Computed values

We ran PBE on Ba1 Mn1 Sb2 in I4/mmm, no. 139 and found that its volume is 32 Å³ per atom. When it is measured, the volume is 31.22 Å³/atom (diffraction).
We ran PET-OMat-S (machine-learned potential) on Ca1 Fe1 La2 O6 in R-3, no. 148 and found that its volume is 13 Å³ per atom.
When Ga1 In2 P3 in I-4m2, no. 119 (biaxially strained by -3% in the (001) plane) is calculated with PBEsol+D3, the volume is 23 Å³ per atom.
We ran LDA on L10 NiFe in P4/mmm (+1.5% uniaxial strain along [001]) and found that its volume is 11 Å³ per atom. Experimentally, unstrained NiFe (P4/mmm) has a volume of 11.49 Å³/atom (diffraction).